| crystal | symmetry | system | measured | method | result |
|---|---|---|---|---|---|
| F6 Te1 | Im-3m, no. 229 | at p = 6 GPa | F6 Te1 (phase not stated) at ambient pressure: density 4.006 g/cm³ (82 K) | HSE06+D3 | cell parameter a 5.876 angstrom; crystallographic density D<sub>x</sub> 3.954 g/cm3; ⟨d<sub>NN</sub>⟩ 1.812 angstrom; mean Te-site bond distance (CN = 6) 1.812 angstrom |
| Cd1 Pb1 Se1 Te1 | P2/m, no. 10 | - | - | DFT-r2SCAN | cell parameter a 7.494 angstrom; lattice parameter b 4.348 angstrom; lattice constant c 7.505 angstrom; crystallographic density D<sub>x</sub> 7.568 g/cm3; ⟨d<sub>NN</sub>⟩ 2.998 angstrom; conventional-cell β 109.2 degrees |
| orthorhombic GeSe | - | - | a = 10.818, b = 3.833, c = 4.388 Å (powder XRD, on the paper's own axes), density 5.52 g/cm³ (orthorhombic) | r2SCAN+rVV10 | cell parameter a 11.00 angstrom; lattice parameter b 3.805 angstrom; lattice constant c 4.534 angstrom; crystallographic density D<sub>x</sub> 5.306 g/cm3; ⟨d<sub>NN</sub>⟩ 2.557 angstrom; shortest bond length from Se to its first coordination sphere 2.557 angstrom |
| CdSnSSe | Pmm2 | - | - | r2SCAN+rVV10 | cell parameter a 3.978 angstrom; lattice parameter b 4.056 angstrom; lattice constant c 11.91 angstrom; crystallographic density D<sub>x</sub> 5.914 g/cm3; ⟨d<sub>NN</sub>⟩ 2.690 angstrom; shortest bond length from S to its first coordination sphere 2.545 angstrom |
| Ag4 Au3 Si1 | P4/mmm, no. 123 | at p = 9 GPa | - | DFT-r2SCAN | cell parameter a 2.806 angstrom; lattice constant c 16.36 angstrom; crystallographic density D<sub>x</sub> 13.54 g/cm3; ⟨d<sub>NN</sub>⟩ 2.788 angstrom; average distance from the Ag site to its first coordination shell 2.875 angstrom |
| TiSi3TaC5 | P3m1 | - | - | DFT-r2SCAN | cell parameter a 3.186 angstrom; lattice constant c 13.29 angstrom; crystallographic density D<sub>x</sub> 5.301 g/cm3; ⟨d<sub>NN</sub>⟩ 1.931 angstrom |
| Ba1 Cu4 P2 | R-3m, no. 166 | -1% (0001) biaxial strain | - | DFT-r2SCAN | cell parameter a 4.022 angstrom; lattice constant c 24.58 angstrom; crystallographic density D<sub>x</sub> 6.558 g/cm3; ⟨d<sub>NN</sub>⟩ 2.473 angstrom; shortest bond length from P to its first coordination sphere 2.340 angstrom; maximum distance from P to its first-shell neighbors 2.648 angstrom |
| W2Ru5Ni | Amm2 | -2% biaxial strain in the (001) plane | - | DFT-r2SCAN | cell parameter a 4.213 angstrom; lattice parameter b 5.333 angstrom; lattice constant c 9.506 angstrom; crystallographic density D<sub>x</sub> 14.49 g/cm3; ⟨d<sub>NN</sub>⟩ 2.610 angstrom; shortest bond length from Ni to its first coordination sphere 2.590 angstrom |
| Ag2 Co1 Ge1 Se4 | Pmn2<sub>1</sub>, no. 31 | all spins aligned parallel | - | DFT-PBEsol | cell parameter a 7.767 angstrom; lattice parameter b 7.163 angstrom; lattice constant c 6.694 angstrom; crystallographic density D<sub>x</sub> 5.914 g/cm3; ⟨d<sub>NN</sub>⟩ 2.393 angstrom |
| Co1 Pt1 Ti6 | I4/mmm, no. 139 | -1% (001) biaxial strain | - | DFT-r2SCAN | cell parameter a 4.289 angstrom; lattice constant c 13.45 angstrom; crystallographic density D<sub>x</sub> 7.264 g/cm3; ⟨d<sub>NN</sub>⟩ 2.687 angstrom; shortest bond length from Co to its first coordination sphere 2.652 angstrom; maximum distance from Co to its first-shell neighbors 2.652 angstrom |
| C6H8N2O2 | P21/c | -1.2% biaxial strain in the (001) plane | C6H8N2O2 (P21/c): a = 3.997, b = 8.918, c = 8.925 Å (single crystal, 173 K, single-crystal X-ray diffraction, on the paper's own axes) | r2SCAN+D3(BJ) | cell parameter a 3.912 angstrom; lattice parameter b 8.783 angstrom; lattice constant c 8.948 angstrom; crystallographic density D<sub>x</sub> 1.548 g/cm3; ⟨d<sub>NN</sub>⟩ 1.162 angstrom; shortest bond length from N to its first coordination sphere 1.286 angstrom |
| ordered Ga<sub>0.25</sub>Al<sub>0.75</sub>P | Pmm2, no. 25 | -1.5% (100) biaxial strain | - | DFT-PBEsol | cell parameter a 3.905 angstrom; lattice parameter b 7.615 angstrom; lattice constant c 5.374 angstrom; crystallographic density D<sub>x</sub> 2.853 g/cm3; ⟨d<sub>NN</sub>⟩ 2.342 angstrom; shortest bond length from Ga to its first coordination sphere 2.339 angstrom |